Computed values

1. Cd3Sn3S4Se2 (space group P3m1): HSE12s (remark: doubtful: so small a gap may close between the k-points) theoretical band gap 0.03 eV
2. RbYIn2F6 (space group R3): DD-RSH-CAM theoretical band gap 5.78 eV
3. TaPd₂ (space group Immm), (100) biaxial strain, ε = -1.5%: r2SCAN theoretical band gap 0.00 eV
4. WMo (space group Fd-3m): MS-B86bl theoretical band gap 0.00 eV
5. Bi₂AsN (space group P4/mmm): r2SCAN theoretical band gap 0.00 eV
6. cubic perovskite CsMgCl3 (space group Pm-3m), at 2 GPa: HSE06 theoretical band gap 5.76 eV; vs experimental value: CsMgCl3 (P63/mmc) at ambient pressure: band gap 8.5 eV
7. ordered Ta₀.₂₅Nb₀.₇₅C (space group Pm3̄m): HSE03 theoretical band gap 0.00 eV
8. K₄CdP₂ (space group R3̄m): M11-L theoretical band gap 0.74 eV
9. LuNa2GaS4 (space group I-4): SCAN theoretical band gap 3.42 eV
10. TaVSn₂ (space group I4mm), 2 GPa: HISS theoretical band gap 0.00 eV
11. zinc-blende InSb (space group F-43m): HISS theoretical band gap 0.65 eV; vs experimental value: band gap 0.18 eV (zincblende, 298 K)
12. ordered Mg₀.₂Cd₀.₂Hg₀.₆O (space group P1): r2SCAN+rVV10 theoretical band gap 0.81 eV
13. RhPt₃Zn₄ (space group P4/mmm): LDA theoretical band gap 0.00 eV
14. Zr₂MoAu (space group Fm3̄m), under biaxial strain of +3% in the (001) plane, other dimensions fixed: r2SCAN+D3(BJ)-ATM+SOC theoretical band gap 0.00 eV
15. CuInTe2 (space group I-42d): HSE06 theoretical band gap 1.04 eV; vs experimental value: band gap 0.95 eV
16. K2AlGaS4 (space group C2): HSE06 theoretical band gap 4.37 eV
17. MoRh₃Al₂ (space group P4/mmm): WC theoretical band gap 0.00 eV
18. ScRuNiZn (space group Pmmm): PBEsol theoretical band gap 0.00 eV
19. ordered YSb₀.₂P₀.₈ (space group Immm): LDA theoretical band gap 0.00 eV
20. MnCo₂ (space group Fd3̄m): PBEsol+DMFT theoretical band gap 0.00 eV
21. LuAuO₂ (space group P6₃/mmc), using the ScAuO₂ cell parameters: HSE06 theoretical band gap 3.04 eV
22. V₄GaGe (space group P4/mmm), (001) biaxial strain, ε = -1%: AM05 theoretical band gap 0.00 eV
23. ordered Si₁.₅Ge₀.₅C (space group I4̄m2), (100) biaxial strain, ε = -1.5%: HSE06 theoretical band gap 0.00 eV
24. chalcopyrite zinc tin diphosphide (space group I4̄2d): HSE06 theoretical band gap 1.71 eV; vs experimental value: band gap 1.66 eV
25. SrCrF6 (space group P312), on the lattice of SrMoF6: PBEsol theoretical band gap 0.00 eV
26. LuAt₃ (space group Cmcm), using the LaAt₃ cell parameters: HSE06+D3(BJ) theoretical band gap 2.12 eV
27. BaSrAu (space group P2/m): r2SCAN+SOC theoretical band gap 0.00 eV
28. Na2TlPSe4 (space group I-42m), at 2 GPa: PBEsol theoretical band gap 1.70 eV
29. orthorhombic lanthanum lutetium oxide, under biaxial strain of +2% in the (001) plane, other dimensions fixed: HSE06 theoretical band gap 6.16 eV; vs experimental value: unstrained LaLuO3 (perovskite, Pnma): optical gap 5.6 eV
30. Co4GaAlSn2 (space group Pmmm): HSE12s theoretical band gap 0.00 eV
31. AgAlSiS₄ (space group I4̄), (001) biaxial strain, ε = +0.5%: HSE06 theoretical band gap 4.01 eV
32. ilmenite CdSnO3 (space group R-3): OFR2 theoretical band gap 1.16 eV; vs experimental value: band gap 3.07 eV (ilmenite)